Calculated properties

Q: What does DFT (PBEsol) give for rhombohedral BiAlRbH (#160)?
A: The calculated band gap is 0.7 eV.

Q: What does HSE06+D3(BJ) give for triclinic CH7Ga3O (#2) (-3.6% (010) biaxial strain, out-of-plane dimension fixed)?
A: The calculated smallest direct gap is 3.637 eV.

Task: estimate the DFT (PBEsol) result for monoclinic V3Mg2O8 (#12).
Answer: magnetic moment 0.1 μB/atom

Task: estimate the hybrid DFT (HSE06) result for In2B3P2Sb3 (R3m).
Answer: calculated band gap 0.0 eV

Q: What does hybrid DFT (HSE06) give for a 2D slab of Ge2Bi2S5 (using the Ge2Bi2Se5 cell parameters)?
A: The ionization potential is 6.3 eV.

Task: estimate the hybrid DFT (HSE06) result for rhombohedral Mo3NbSc2 (#166).
Answer: density of states within about 0.2 eV of the Fermi level 1.091 states/eV per atom, shear modulus (Hill average) 40.30 GPa, Young's modulus (Hill average) 111.5 GPa, elastic constant C11 224.2 GPa, elastic constant C12 140.3 GPa and elastic constant C13 118.1 GPa

Task: estimate the r2SCAN+rVV10 result for hexagonal Pb5Ba (#191) (using the BaSn5 cell parameters) (remark: doubtful).
Answer: density of states within about 0.2 eV of the Fermi level 0.411 states/eV per atom

Task: estimate the EV93 result for hexagonal RuN3O3Br (#186) (using the FeN3O3Br cell parameters).
Answer: calculated smallest direct gap 1.183 eV

Task: estimate the DFT (PBEsol) result for tetragonal NiCoFe2Ti (#99).
Answer: density of states within about 0.2 eV of the Fermi level 1.151 states/eV per atom, spin polarisation near the Fermi level -60.93 % and largest spin moment on one atom 2.792 μB

Task: estimate the DFT (PBEsol) result for hexagonal CrSi2 (+1.5% isotropic strain within the (0001) plane).
Answer: volume 12 Å³/atom
Experiment gives unstrained CrSi2 (P6422) a volume of 12.02 Å³/atom (diffraction).

Task: estimate the DFT (PBEsol) result for monoclinic Ni2Pt3Co2 (#8).
Answer: formation energy 0.0 eV/atom

Task: estimate the rVV10 result for monoclinic GeMnSe4 (#12).
Answer: magnetic moment 0.4 μB/atom